DFT results

Crystal & Symmetry & Case & Method & Remark & Result & expt. \\
\hline
Sr2Al3Ge & R-3m & on the lattice of Sr2Al3Sn & GGA-PBEsol & - & electrical resistivity at 300 K 34 μΩ-cm & - \\
tetragonal KAg$_2$SbSe$_4$ & #121 & +1% biaxial strain in the (100) plane, other dimensions held & MACE-MPA-0 (machine-learned potential) & without LO-TO splitting & top zone-centre optical mode 209 cm-1 & - \\
triclinic AgGeSiAsP$_2$ & #1 & - & r²SCAN & - & computed band gap E$_g$ 0.0 eV & - \\
trigonal Mg$_3$STe$_2$ & #164 & - & PET-OMAD-S+D3(BJ) (machine-learned potential) & without LO-TO splitting & top zone-centre optical mode 300 cm-1 & - \\
hexagonal Ti$_3$Mo$_3$Ge$_2$Si & #189 & +2% uniaxial strain along [0001], other dimensions held & HSE06 & without LO-TO splitting & top zone-centre optical mode 439 cm-1 & - \\
orthorhombic Hf$_3$Mn$_2$In & #65 & on the lattice of Hf3Ti2In & r²SCAN & - & N(E) within ~0.2 eV of E$_F$ 0.779 states/eV per atom; spin polarization near the Fermi level -23.92 %; maximum site-projected spin moment 3.970 μ_B & - \\
tetragonal K$_2$MgSiS$_4$ & #121 & - & DD-r2SCANH & - & computed band gap E$_g$ 6.0 eV & - \\
tetragonal Ag$_2$CuSi & #123 & - & vdW-DF3-opt1 & - & formation energy per atom 0.2 eV/atom & - \\
tetradymite-type Bi$_2$Se$_2$Te & - & +0.75% biaxial strain in the (0001) plane & HSE06+D3(BJ) & without LO-TO splitting & top zone-centre optical mode 178 cm-1 & unstrained Bi2Se2Te (rhombohedral tetradymite-type, R-3m): highest zone-centre phonon = 159 cm⁻¹ (300 K, polarised micro-Raman) \\
trigonal Hf$_3$S$_4$Se$_2$ & #156 & - & rVV10 & - & bulk modulus K 38 GPa & - \\
rhombohedral Ta$_3$Mo$_3$Sb$_2$ & #155 & on the lattice of V3Mo3Sb2 & GGA-PBEsol & - & ab-plane electron-phonon resistivity at 300 K 17.83 μΩ-cm; ρ$_c$ (phonon-limited, 300 K) 17.38 μΩ-cm; electron-phonon mass enhancement parameter λ 0.375; electron mean free path at 300 K 6.910 nm & - \\
tetragonal ordered Al$_2$CS$_{0.5}$Se$_{0.5}$ & #82 & +5.4% shear strain between [100] and [001] & PET-OMat-S (machine-learned potential) & - & E(ε) − E(0) 13.30 meV atom⁻¹; shear stress 4.874 GPa & - \\